Simulation summary

Task: estimate the PET-OMAD-S+D3(BJ) (machine-learned potential) result for K2 S1 in Fm-3m.
Answer: cell volume per atom 31.0 Å³ per atom
Experiment gives it a volume of 33.65 Å³/atom (diffraction).

Task: estimate the RPBE result for double perovskite MgBa2TeO6.
Answer: m_e* 0.36 m₀

Q: What does DFT (LDA) give for TaWTe4 in P-6m2 (+2.25% shear strain between [1-100] and [0001])?
A: The computed energy band gap is 0.00 eV.

Task: estimate the DFT-PBEsol result for a two-dimensional structure of Hf1 S4 Zr1.
Answer: conduction band minimum below the vacuum level 5.32 eV

Task: estimate the DFT-PBEsol result for Al2 Li1 Rh1 in Fm-3m.
Answer: cell volume per atom 13.4 Å³ per atom
In experiments on Al2 Li1 Rh1 (Fm-3m), the volume is 13.35 Å³/atom (diffraction).

Q: What does PET-OMat-S (machine-learned potential) give for Ba1 Ga1 Ge1 H1 in P3m1 (under biaxial strain of +3% in the (11-20) plane)?
A: The strain energy per atom is 10.60 meV per atom and the average in-plane normal stress (+ tensile, − compressive) is 2.411 GPa.

Q: What does HSE06@PBE give for a two-dimensional structure of Ga1 Te1?
A: The computed E_g^dir is 2.334 eV.

Q: What does PBE+D3(BJ) give for Ag1 Cl4 In1 in C2/m (under biaxial strain of -1.5% in the (100) plane)?
A: The length of lattice vector a is 11.96 Å, the lattice parameter b is 3.762 Å, the c is 6.712 Å, the crystallographic density D_x is 4.097 g/cm^3, the ⟨d_NN⟩ is 2.556 Å and the shortest In–neighbor distance in the first coordination shell is 2.473 Å.

Task: estimate the DFT-PBE result for Ba2TiSnO6 in P4/mmm.
Answer: lowest ω_opt(Γ) (< 0 if imaginary) -283.4 cm⁻¹

Task: estimate the DFT-PBEsol result for Ga4 Ti5 in P63/mcm (+3% strain applied along the [0001] axis).
Answer: cell volume per atom 15.9 Å³ per atom
Experiment gives unstrained Ga4 Ti5 (P63/mcm) a volume of 16.21 Å³/atom (diffraction).

Task: estimate the MACE-MPA-0 (machine-learned potential) result for Ag1 Mo1 in Cmmm (under biaxial strain of -1% in the (100) plane).
Answer: lowest ω_opt(Γ) (< 0 if imaginary) 87.60 cm⁻¹

Q: What does SevenNet-0 (machine-learned potential) give for Fe1 Ga2 Te4 in P-42m (remark: not the ground state)?
A: The B_0 is 25 GPa.

Q: What does DFT-PBE give for Mg8 S4 Se3 Te1 in P3m1 (under biaxial strain of +0.75% in the (0001) plane)?
A: The relative change in the (0001) interplanar spacing is -0.575 %.

Task: estimate the DFT-PBEsol result for Mg2 O3 Zn1 in P-3m1 (-1% strain applied along the [0001] axis).
Answer: strain energy per atom 0.952 meV per atom and applied uniaxial stress (σ > 0 for tension) -2.939 GPa

Q: What does optB88-vdW give for 1T'-TaTe2 in C2/m?
A: The cell volume per atom is 28.2 Å³ per atom.
Experiment gives it a volume of 26.32 Å³/atom (diffraction).

Task: estimate the DFT-PBEsol result for Ca1 O4 Pb1 V1 in I4mm.
Answer: computed energy band gap 0.00 eV

Q: What does DFT-r2SCAN give for Lu1 Ni4 Sn1 in F-43m?
A: The computed energy band gap is 0.00 eV.

Q: What does WC give for L10 TiGa in P4/mmm (under biaxial strain of +1.6% in the (001) plane)?
A: The computed energy band gap is 0.00 eV.

Task: estimate the PBEsol+D3 result for KAg2PS4 in I-42m (at 6 GPa) (remark: doubtful).
Answer: m_e* 0.81 m₀

Task: estimate the DFT (LDA) result for MgCu2-type ZrW2.
Answer: cell volume per atom 17.8 Å³ per atom
In the lab, ZrW2 (Fd-3m) shows a volume of 18.51 Å³/atom (diffraction).

Task: estimate the DFT-PBE result for C2 Fe1 Ir5 Mg2 in P4/mbm.
Answer: heat of formation 0.06 eV atom⁻¹

Task: estimate the SevenNet-l3i5 (machine-learned potential) result for Mg3 O7 Zn4 in R3m (R3m-ordered, unlike-pair fraction 43%).
Answer: cell volume per atom 12.3 Å³ per atom

Q: What does DFT-r2SCAN give for Hf1 N1 in P63/mmc (remark: doubtful)?
A: The average Fermi velocity is 5.152 10⁵ m/s.

Task: estimate the PET-MAD-S 1.6 (machine-learned potential) result for tetragonal perovskite PbTiO3 (under biaxial strain of -2.4% in the (110) plane) (remark: doubtful: it relaxed to a cell whose proportions differ from the given one's by over 8%).
Answer: cell volume per atom 12.6 Å³ per atom
When unstrained PbTiO3 (P4mm) is measured, the volume is 12.67 Å³/atom (158 K, diffraction).

Q: What does rev-vdW-DF2 give for Ge8 S1 Se7 in Cm (-1.5% strain applied along the [010] axis)?
A: The m_e* is 0.24 m₀.

Q: What does DFT-r2SCAN give for MgCd2ZnTe4 in Cm?
A: The length of lattice vector a is 15.06 Å, the lattice parameter b is 4.533 Å, the c is 7.884 Å, the crystallographic density D_x is 5.168 g/cm^3, the ⟨d_NN⟩ is 2.736 Å and the conventional unit-cell parameter β is 99.90 degrees.

Q: What does DFT (LDA) give for Si1 Zr1 in Pnma (using the IrSi cell parameters)?
A: The electronic DOS in a window of about ±0.4 eV centered on the Fermi energy is 0.747 states/eV per atom.

Q: What does WC give for Al2 Bi2 Ga3 Sb3 in R3m (remark: doubtful: it includes the strain energy of another functional's geometry)?
A: The heat of formation is -0.03 eV atom⁻¹.

Q: What does DFT-PBE give for Mn1 Te1 in I-4m2?
A: The net magnetization is 0.00 μ_B/atom.

Q: What does HSE06@PBE give for HfZrO4 in Pc (+1% uniaxial strain along [010])?
A: The computed energy band gap is 5.88 eV.

Task: estimate the DFT-HSE06 result for Ca1 O2 Sr1 in P4/mmm.
Answer: computed E_g^dir 5.084 eV

Task: estimate the PBE0@PBE result for Cd1 O6 Se2 Tl2 in R-3m.
Answer: computed E_g^dir 4.889 eV